Calculated properties

GaS (R-3m), Vac_Ga (q = 0) center, biaxial ε∥ = +2.4% on (0001), 52 atoms/cell by PBE+D3(BJ) -> theoretical widest gap in the density of states around EF 1.005 eV, theoretical E_LUMO − E_HOMO 0.000 eV [lab value: GaS (3-layer polytype, R-3m): band gap 2.55 eV (film, room-temperature photoluminescence)]
Ba3ZrSn2O9 (P-3m1) by PBEsol0 -> theoretical widest gap in the density of states around EF 5.225 eV, theoretical E_LUMO − E_HOMO 5.225 eV
Li2TaNbO6 (R3), neutral Li vacancy (site 2 of 2), 40-atom cell by GGA-PBEsol -> theoretical widest gap in the density of states around EF 3.230 eV, theoretical E_LUMO − E_HOMO 0.000 eV
InGa3O6 (R3), In_Ga (q = 0) center (site 2 of 3), 40 atoms per supercell by PBE+D3(BJ) -> theoretical widest gap in the density of states around EF 2.232 eV, theoretical E_LUMO − E_HOMO 2.232 eV [lab value: (In0.25Ga0.75)2O3 (alloy): band gap 4.55 eV (film)]